First-principles data

rMS-RPBEl run on CuTa2O6 (P-1), (001) surface, 17.8 Å film (remark: not the ground state) finished: largest spin moment on one atom = 0.679 μB
PBEsol run on MgZrIrAl (F-43m, #216) (remark: without LO-TO splitting) finished: top optical phonon = 337 cm-1
PBEsol run on WGeAs (C2/m, #12), (010)-oriented surface, d_slab = 9.8 Å finished: work function = 4.84 eV
PBEsol run on MgTiZn2 (Fm-3m, #225), (110)-oriented surface, d_slab = 11.1 Å finished: surface energy = 1.36 J/m2
SCAN+rVV10 run on MnPtSe2S2 (P2/m, #10) (remark: not the ground state) finished: largest spin moment on one atom = 3.220 μB
r²SCAN run on ZrTiPdIn (P4mm, #99), (110)-oriented surface, d_slab = 10.6 Å finished: surface energy = 1.41 J/m2
r²SCAN run on BaSi2 (P4332), neutral Ba vacancy, 48-atom cell finished: calculated gap between filled and empty levels = 0.000 eV
HSE06 run on Zr2PtSi2 (Immm, #71), (100)-oriented surface, d_slab = 7.6 Å (remark: doubtful: it includes the strain energy of another functional's geometry) finished: surface energy = 2.39 J/m2
HSE06 run on NbWMo2 (Immm, #71), (010)-oriented surface, d_slab = 9.0 Å (remark: doubtful: it includes the strain energy of another functional's geometry) finished: surface energy = 3.15 J/m2
PET-OMat-S+D3(BJ) (machine-learned potential) run on BiSbSeTe2 (R3m), sheet, 1 layer finished: cleavage energy = 0.33 J/m2
r²SCAN run on TiCu3S4 (I-42m, #121), neutral copper-site vacancy (site 1 of 2), calculated in a cell of 32 atoms finished: density of states within about 0.4 eV of the Fermi level = 0.731 states/eV per atom
r2SCAN+SOC run on Mg3HfNi4 (P4/mmm, #123), neutral magnesium-site vacancy (next to 1 Hf, 5 Mg and 8 Ni), calculated in a cell of 32 atoms finished: density of states within about 0.4 eV of the Fermi level = 0.585 states/eV per atom
HSE06 run on In2Ga2STe5 (Cm, #8), (010)-oriented surface, d_slab = 8.3 Å finished: surface energy = 0.21 J/m2
r²SCAN run on Zn2SnSe4 (P-42m, #111) finished: lattice constant a = 5.668 Å, lattice constant c = 5.569 Å
r²SCAN run on Ba5Bi2O2 (C2/m, #12) finished: volume = 35.1 Å³/atom
r²SCAN run on GeSi11C2 (Cm), neutral C vacancy (site 1 of 2), 28-atom cell (remark: doubtful: a label or description may not fit the structure that was computed) finished: mean outward shift of the defect site's first shell of neighbours = -0.250 Å
HSE06 run on Li2SrGeS4 (I-42m) finished: calculated band gap = 3.17 eV; vs experiment: band gap 3.75 eV (powder, optical absorption edge)
PBEsol run on Ti3Ni4 (R-3) finished: density of states within about 0.4 eV of the Fermi level = 0.886 states/eV per atom
PBEsol run on Mn2ZnC (R-3m), (11-20) surface, 8.4 Å film finished: mean distance to the nearest neighbour = 2.058 Å, distance between the film's outermost nuclei = 7.092 Å, shortest distance between two atoms = 1.857 Å
vdW-DF-C09 run on YRh3P (I4mm), (100) surface, 5.9 Å film (remark: doubtful: it includes the strain energy of another functional's geometry) finished: surface energy = 2.22 J/m2
r²SCAN run on La2Pd3Zn4Al (P-4m2), neutral Pd vacancy (5-fold site), 30-atom cell finished: density of states within about 0.4 eV of the Fermi level = 0.522 states/eV per atom
LDA run on PdNiZnIn (F-43m, #216), (110)-oriented surface, d_slab = 4.3 Å finished: work function = 4.61 eV
vdW-DF2 run on CoPdNi2 (P4/mmm, #123), (110)-oriented surface, d_slab = 9.1 Å finished: density of states within about 0.2 eV of the Fermi level = 1.322 states/eV per atom, spin polarisation near the Fermi level = -69.60 %, largest spin moment on one atom = 1.873 μB
LMBJ run on Zn7S4Se3 (Cm, #8) finished: calculated widest gap near the Fermi level = 3.097 eV, calculated gap between filled and empty levels = 3.097 eV